Computed values

hexagonal ZrMn6Al3As3 in P-6m2, No. 187, (0001) in-plane biaxial strain of +4.5% by PBEsol → perpendicular strain ε⊥ along the (0001) normal -1.537 %
orthorhombic lead metastannate (PbSnO3) in Amm2, No. 38, -3% uniaxial strain parallel to [001] by PBE → energy relative to the unstrained structure 6.668 meV per atom, uniaxial normal stress (compression negative) -4.971 GPa
trigonal ordered InP0.5As0.5 in P3m1, No. 156 by revPBE+D3(BJ) → atomic volume 26.8 A^3/atom
trigonal Sn2HgSe3 in P-3m1, No. 164 by PBE → crystallographic density Dx 7.106 g/cc, mean nearest-neighbor separation 2.863 Å, lattice parameter a 8.174 Å, lattice constant c 5.451 Å, mean radius of the first coordination shell around the tin site 2.868 Å
cubic Ru3RhAl4 in Im-3m, No. 229 by r2SCAN → E_f -0.85 eV per atom
OsSi in Pm-3m by LDA → atomic volume 12.5 A^3/atom [experiment: OsSi (P213): volume 13.22 Å³/atom (diffraction)]
Ge3Si3N8 in P-6, +2% uniaxial strain along [0001] by PBEsol → strain averaged over the two transverse directions -0.395 %
TiVC2 in Fd-3m by PBEsol → electronic DOS in a window of about ±0.4 eV centered on the Fermi energy 0.408 states/eV per atom
chalcopyrite cadmium germanium diarsenide by r2SCAN → lattice parameter a 5.984 Å, lattice constant c 11.31 Å, crystallographic density Dx 5.494 g/cc, mean nearest-neighbor separation 2.498 Å [experiment: a = 5.943, c = 11.217 Å (chalcopyrite, 298 K), density 5.6 g/cm³ (chalcopyrite, pycnometric)]
hexagonal ordered Hf0.5Zr0.5N in P-6m2, No. 187 by rSCAN (remark: doubtful: it includes the strain energy of another functional's geometry) → E_f -1.97 eV per atom
tetragonal MgSn2ZnO4 in P4mm, No. 99 by LDA → theoretical band gap 1.31 eV
monoclinic RbNaH2O2 in Pm, No. 6, under biaxial strain of +3% in the (001) plane, other dimensions fixed by PBE → mean nearest-neighbor separation 1.511 Å, minimum distance from Rb to its nearest neighbors 2.999 Å
tetragonal cadmium diarsenide (CdAs2) in I4122, No. 98 by r2SCAN → theoretical band gap 0.68 eV [experiment: band gap 1.0 eV (tetragonal)]
trigonal ordered Ga0.5Al0.5As in P3m1, No. 156, (0001) in-plane biaxial strain of +1.2% by r2SCAN → hole effective mass (harmonic mean over directions) 0.216 m0, energy relative to the unstrained structure 3.438 meV per atom, avg. in-plane stress (+ = tension) 2.029 GPa
cubic aluminium antimonide (AlSb) in F-43m, No. 216, lattice parameters set to GaSb values by r2SCAN → bulk modulus K 62 GPa [experiment: unstrained AlSb (zincblende, F-43m): bulk modulus 58.2 GPa]
beta-cobalt metal by EAM (force field) → bulk modulus K 197 GPa [experiment: bulk modulus 182 GPa (300 K)]
YScAlInN4 in Cm, -1.2% uniaxial strain along [001] by rSCAN → conduction-band effective mass 0.45 m0
tetragonal In2AlAs3 in I-4m2, No. 119 by r2SCAN → frequency of the lowest Γ-point optical mode (negative values denote imaginary frequencies) 55.15 1/cm
tetragonal Pb3S2Se in I4/mmm, No. 139, (001) in-plane biaxial strain of +1.6% by HSE06@PBE → theoretical Eg^dir 0.856 eV
Si2GeO6 in C222, +2% biaxial strain in the (001) plane, other dimensions held by LDA → mean nearest-neighbor separation 1.635 Å, minimum distance from Si to its nearest neighbors 1.622 Å, distance from silicon to the furthest atom in its first coordination sphere 1.624 Å
B2 HfCo by WC (remark: not the ground state) → magnetic moment 0.22 μB/atom
trigonal Ge11C in P3m1, No. 156, (0001) in-plane biaxial strain of +1.6% by r2SCAN → lattice parameter a 3.970 Å, lattice constant c 19.03 Å, crystallographic density Dx 5.183 g/cc, mean nearest-neighbor separation 2.359 Å, minimum distance from C to its nearest neighbors 1.987 Å, distance from carbon to the furthest atom in its first coordination sphere 1.987 Å
tetragonal Ca2MgMoO6 in I4/m, No. 87 by PBE → atomic volume 11.8 A^3/atom
hexagonal zinc telluride (ZnTe) in P63mc, No. 186, -0.75% uniaxial strain parallel to [11-20] by PBE → conduction-band effective mass 0.09 m0 [experiment: unstrained ZnTe (cubic (Td), F-43m): electron mass 0.12 m_e (single crystal)]